Calculated properties

## GdK₃F₆ (P2₁/c)
r2SCAN0 results
mean atomic volume: 18.8 Å^3/atom

## InRbS₂ (C2/c)
vdW-DF-cx results
mean atomic volume: 29.5 Å^3/atom
measured: volume = 29.33 Å³/atom (diffraction)

## GaTb₄SbS₉ (Aea2)
r2SCAN+D3 results
mean atomic volume: 21.7 Å^3/atom
measured: volume = 21.94 Å³/atom (293 K, diffraction)

## rock-salt titanium carbide
SCAN results
mean atomic volume: 10.1 Å^3/atom
measured: volume = 10.13 Å³/atom (diffraction)

## Heusler GaVMn₂
DFT-HSE06 results
mean atomic volume: 15.1 Å^3/atom
measured: volume = 14.15 Å³/atom (diffraction)

## strontium magnesium fluoride (P2₁)
DFT-r2SCAN results
mean atomic volume: 13.2 Å^3/atom
measured: volume = 13.31 Å³/atom (298 K, diffraction)

## ilmenite (iron(II) titanate)
LAK results
mean atomic volume: 10.5 Å^3/atom
measured: volume = 10.53 Å³/atom (diffraction)

## K2SiO3 (P21/c)
DFT-r2SCAN results
mean atomic volume: 16.7 Å^3/atom
measured: volume = 16.80 Å³/atom (diffraction)

## anti-ReO3 copper(I) nitride
vdW-DF-cx results
mean atomic volume: 13.6 Å^3/atom
measured: volume = 13.87 Å³/atom (diffraction)

## V2CAs (P63/mmc)
optB86b-vdW results
mean atomic volume: 11.7 Å^3/atom

## orthorhombic LaInO3 (Pnma)
revTPSS results
mean atomic volume: 14.1 Å^3/atom
measured: volume = 13.97 Å³/atom (295 K, diffraction)

## CaWO4 (I41/a)
revTPSS results
mean atomic volume: 13.1 Å^3/atom
measured: volume = 13.02 Å³/atom (298 K, diffraction)

## rock-salt barium oxide (Fm3̄m)
rVV10 results
mean atomic volume: 21.7 Å^3/atom

## SnMn₃ (P6₃/mmc)
AM05 results
mean atomic volume: 13.2 Å^3/atom
measured: volume = 15.77 Å³/atom (diffraction)

## orthorhombic chromium arsenide
RPBE results
mean atomic volume: 16.4 Å^3/atom
measured: volume = 15.57 Å³/atom (diffraction)

## sperrylite (platinum diarsenide)
PBE+D3 results
mean atomic volume: 17.9 Å^3/atom
measured: volume = 17.71 Å³/atom (diffraction)

## sodium lutetium sulfide (R3̄m)
LAK results
mean atomic volume: 21.8 Å^3/atom
measured: volume = 21.69 Å³/atom (300 K, diffraction)

## CdEuGeS₄ (Ama2)
optB88-vdW results
mean atomic volume: 23.9 Å^3/atom

## Cu₃Ba₂O₄Cl₂ (I4/mmm)
DFT-PBE results
mean atomic volume: 20.2 Å^3/atom
measured: volume = 19.10 Å³/atom (diffraction)

## mercury(II) chloride (Pnma)
LAK results
mean atomic volume: 28.1 Å^3/atom
measured: volume = 27.37 Å³/atom (diffraction)

## rock-salt germanium telluride
B3LYP results
mean atomic volume: 28.9 Å^3/atom
measured: volume = 27.27 Å³/atom (diffraction)

## Hg₃Cs₂S₄ (Ibam)
revPBE results
mean atomic volume: 34.0 Å^3/atom
measured: volume = 29.19 Å³/atom (293 K, diffraction)

## orpiment (As2S3) (P21/c)
SCAN results
mean atomic volume: 24.9 Å^3/atom
measured: volume = 23.38 Å³/atom (diffraction)

## cementite (iron carbide) (Pnma)
DFT-r2SCAN results
mean atomic volume: 9.7 Å^3/atom
measured: volume = 9.67 Å³/atom (100 K, diffraction)

## thallium tetrathiophosphate (Pnma)
DFT-r2SCAN results
mean atomic volume: 27.7 Å^3/atom
measured: volume = 26.53 Å³/atom (diffraction)

## gray arsenic (R3̄m)
AM05 results
mean atomic volume: 20.9 Å^3/atom
measured: volume = 21.30 Å³/atom (4 K, diffraction)

## monoclinic potassium ytterbium tungstate
revPBE+D3 results
mean atomic volume: 13.3 Å^3/atom

## disilicon dinitride oxide (Cmc2₁)
vdW-DF2 results
mean atomic volume: 12.3 Å^3/atom
measured: volume = 11.82 Å³/atom (diffraction)

## Nb5Si3 (I4/mcm)
r2SCANh results
mean atomic volume: 16.0 Å^3/atom
measured: volume = 15.91 Å³/atom (diffraction)

## gadolinium iron borate (R32)
HSEsol results
mean atomic volume: 9.8 Å^3/atom
measured: volume = 9.87 Å³/atom (297 K, diffraction)

## KBOC (R3m)
optB86b-vdW results
mean atomic volume: 13.0 Å^3/atom
measured: volume = 12.91 Å³/atom (293 K, diffraction)

## beta-Pt₃Nb
rVV10 results
mean atomic volume: 16.4 Å^3/atom
measured: volume = 15.35 Å³/atom (diffraction)